{"compound": "HfTiO4", "space_group": "I-4m2", "method": "GW (G₀W₀@PBE)", "computed lowest direct band-gap energy E_dir [eV]": 4.153}
{"compound": "CaLa2TiO6", "space_group": "P21/c", "system": "+1.5% uniaxial strain along [010]", "method": "DFT (PBEsol)", "computed lowest direct band-gap energy E_dir [eV]": 3.279}
{"compound": "Pb2TiSnO6", "space_group": "P4/mmm", "method": "DFT (PBE)", "computed lowest direct band-gap energy E_dir [eV]": 1.839}
{"compound": "InAlN2", "space_group": "Pmn21", "system": "on the lattice of GaAlN2", "method": "mBJ", "computed lowest direct band-gap energy E_dir [eV]": 2.490, "expt.": "Al0.5In0.5N (alloy, wurtzite, P63mc): optical gap = 2.56 eV (film, sputtered on sapphire, degenerate n-type 10^20-10^21 cm-3, Burstein-Moss shifted)"}
{"compound": "ordered Hf0.25Ti0.75O2", "space_group": "C2/m", "system": "+2% (100) biaxial strain", "method": "DFT (PBEsol)", "computed lowest direct band-gap energy E_dir [eV]": 1.975}
{"compound": "Ca2TiSnO6", "space_group": "P4/mmm", "method": "DFT (PBE)", "computed lowest direct band-gap energy E_dir [eV]": 2.517}
{"compound": "ordered Ga0.75Al0.25N", "space_group": "Pm", "system": "-3% (001) biaxial strain, out-of-plane dimension fixed", "method": "DFT (PBEsol)", "computed lowest direct band-gap energy E_dir [eV]": 2.748, "expt.": "Ga0.75Al0.25N (alloy, P63mc): band gap = 3.95 eV (film, 106 nm, 300 K, spectroscopic ellipsometry)"}
{"compound": "Na6MnTe4", "space_group": "P6_3mc", "system": "AFM, alternating (0001) planes", "method": "RPBE", "computed lowest direct band-gap energy E_dir [eV]": 1.913}